First-principles data

Pr3GaSe2 (space group No. 12) / r²SCAN / bulk modulus: 64 GPa
β-cuprous thiocyanate (space group No. 186) / HSE / magnetic moment per atom: 0.00 μB/atom
MnP-type chromium(III) phosphide, no spin / r²SCAN / ΔHf: -0.43 eV atom⁻¹ [measured: CrP (Pnma): formation enthalpy -124.2 kJ/mol (298.15 K, chemical vapour transport equilibria)]
Sr4As2O (space group I4/mmm) / r2SCAN+rVV10 / magnetic moment per atom: 0.00 μB/atom
SnTe (space group Cmcm) / r2SCAN+rVV10 / volume: 31.7 Å³ per atom [measured: SnTe (Fm-3m): volume 31.45 Å³/atom (diffraction)]
KCu4Se3 (space group No. 123) / r²SCAN / volume: 19.4 Å³ per atom
Ge(TeO3)2 (space group P21/c) / r²SCAN / theoretical density: 5.10 g/cm³ / formation energy with respect to competing phases: -13 meV per atom / crystal binding energy relative to isolated atoms: 4.15 eV atom⁻¹
NdTaO4 (space group P2/c), (010) surface / r²SCAN (remark: 4f levels left out) / ionization potential: 7.38 eV
Li8SiO6 (octalithium silicate) (space group No. 185) / HSE / theoretical smallest direct gap: 6.46 eV
sulvanite Cu3NbTe4 (space group No. 215), temperature: 300 / HSE / lattice thermal conductivity along the most conductive direction at room temperature from the Boltzmann transport equation with HSE06: 4.35 W/mK / directionally averaged lattice thermal conductivity κL of the isotopically pure crystal at room temperature from the HSE06 phonon BTE: 4.42 W/mK / fraction of the scattering of heat-carrying phonons arising from four-phonon (4ph) processes in an HSE06 Boltzmann transport calculation at room temperature: 11.1 % / cutoff MFP giving half of the total lattice thermal conductivity at room temperature by the BTE with the HSE06 hybrid functional: 79.1 nm / 300 K lattice thermal conductivity (LTC) along a from the Peierls–Boltzmann equation using HSE06: 4.35 W/mK / lattice thermal conductivity along the b axis at room temperature from the Boltzmann transport equation with HSE06: 4.35 W/mK
PdS (palladium monosulfide) (space group No. 131) / r²SCAN / theoretical bandgap energy: 0.00 eV [measured: PdS (P42/m): band gap 1.6 eV]
PmHg2Te (space group Cmcm) / r²SCAN / r2SCAN electron-phonon resistivity at room temperature in the lowest-resistivity direction: 41.98 μΩ cm / maximum-to-minimum directional resistivity ratio from the r²SCAN functional: 4.06 / r2SCAN electron-phonon resistivity at 77 K in the Ziman approximation: 13.54 μΩ cm / r2SCAN phonon-limited TCR at room temperature: 0.338 % per K / Drude mean free time of electrons at room temperature from the r2SCAN functional: 5.5 fs / r2SCAN plasma frequency: 3.95 eV